At the OFR2 level, Ba3 Bi2 Fe1 O9 (P-3m1) shows a density of states within about 0.4 eV of the Fermi energy of 0.129 states/eV per atom, a spin polarisation near the Fermi level of 20.22 % and a largest atomic spin magnetic moment of 3.595 μ_B.

According to MACE-MPA-0+D3(BJ) (machine-learned potential), O8 Sn1 Ti3 (Immm) has a highest zone-center phonon frequency of the computed cell of 779.2 cm-1.

According to TPSS, ZrPtNiZn (I-4m2) has a density of states within about 0.2 eV of the Fermi energy of 0.643 states/eV per atom and a mean Fermi speed of 4.499 10⁵ m/s.

According to PBEsol+SOC, Lu1 Sb1 Sr1 (I4/mmm) has a density of states within about 0.2 eV of the Fermi energy of 1.084 states/eV per atom.

According to r²SCAN, orthorhombic Ba2In2O5 has a V/N of 17.0 Å³ per atom. Experimentally, Ba2In2O5 (Ima2) has a volume of 16.97 Å³/atom (diffraction).

According to r²SCAN+D3(BJ)-ATM, Ge1 Mg4 O8 Zn2 (I4/mmm) has a ΔHf of -2.42 eV/atom.

According to Stillinger-Weber (force field), ordered HgSe0.2Te0.8 (I-4m2) (remark: without LO-TO splitting) has a highest-frequency Γ mode without LO–TO splitting of 201 cm-1.

At the LDA level, Mg2 Pb1 Se4 Zn1 (I-42m) (remark: without LO-TO splitting) shows a highest-frequency Γ mode without LO–TO splitting of 288 cm-1.

At the HSE06 level, wurtzite MgTe (P63mc) (-2% uniaxial strain along [11-20]) shows a calculated minimum direct band gap of 3.257 eV, an E_strained − E_unstrained of 1.619 meV/atom and a uniaxial stress (+ tensile, − compressive) of -0.769 GPa. In experiments on unstrained MgTe (β, wurtzite, P63mc), the band gap is 3.49 eV (direct).

According to AM05, Au1 Cu4 (I4/m) has a V/N of 12.5 Å³ per atom.

According to r²SCAN+rVV10, Co1 Ge3 Y2 (Cm) has a density of states within about 0.2 eV of the Fermi energy of 0.512 states/eV per atom.

At the N12-SX level, wurtzite BeTe (P63mc) (+2.4% biaxial strain in the (0001) plane) shows a calculated minimum direct band gap of 3.170 eV. In the lab, unstrained BeTe (zinc blende, F-43m) shows a smallest direct gap of 4.1 eV (300 K, optical reflection).